Calculated properties

At the r2SCAN level, CsPdO6Cl (P312) (remark: doubtful: two programs disagree under PBEsol) shows a me* of 2.46 m_0.
According to PBEsol, CdPbF6 (R-3) (remark: without LO-TO splitting) has a highest-frequency Γ mode without LO–TO splitting of 502 cm^-1.
According to PBEsol, RhPd3Zn4 (P4/mmm) (remark: without LO-TO splitting) has a highest-frequency Γ mode without LO–TO splitting of 241 cm^-1.
According to LDA, La4Ga2N (I4/mmm) has a heat of formation of -0.73 eV/atom.
According to r2SCAN, HgIn4Sb4S (R3m) (-1% uniaxial strain along [1-100]) has a frequency of the lowest Γ-point optical mode (negative values denote imaginary frequencies) of 11.61 cm^-1.
At the PBEsol level, Pt8Sn (I4/mmm) shows a bulk elastic modulus of 263 GPa.
At the r²SCAN+D3(BJ)-ATM+SOC level, PdAuAgCu (P4mm) shows a heat of formation of -0.09 eV/atom.
At the HISS level, FeIr2Rh (I-4m2) (under an applied pressure of 6 GPa) shows a N(E) within ~0.2 eV of EF of 0.393 states/eV per atom, a spin polarization near the Fermi level of 8.30 % and a maximum atom-resolved spin moment of 3.650 μB.
According to r2SCAN, Cd3HgSb4As4 (R3m) (+1.5% (0001) biaxial strain) (remark: without LO-TO splitting) has a highest-frequency Γ mode without LO–TO splitting of 172 cm^-1.
According to HSE06, Sr2PtAuN (P4/mmm) has a calculated band gap of 0.00 eV.
When unstrained GaN (P63mc) is measured, the volume is 11.52 Å³/atom (diffraction). According to r²SCAN+D4, rock salt GaN (Fm-3m) (+4.5% (110) biaxial strain) has an atomic volume of 10.0 Å^3/atom.
According to HSE06, Sr4PbO5 (I4) has a calculated band gap of 3.75 eV.
According to HSE06, Cu4TiTe4 (I-42m) (+0.75% uniaxial strain parallel to [110]) has a calculated minimum vertical band gap of 1.845 eV.
According to RPA@PBEsol, MoTaSe4 (P-6m2) (remark: doubtful: it includes the strain energy of another functional's geometry) has a heat of formation of -0.82 eV/atom.
According to PBEsol, RbAg3Te2 (P-3m1) (-0.8% (0001) biaxial strain) has a strain energy per atom of 0.377 meV atom⁻¹ and a mean in-plane normal stress in the tension-positive convention of -0.222 GPa.
At the r²SCAN+rVV10 level, Hf6Ag5Au (Cmm2) shows a heat of formation of -0.20 eV/atom.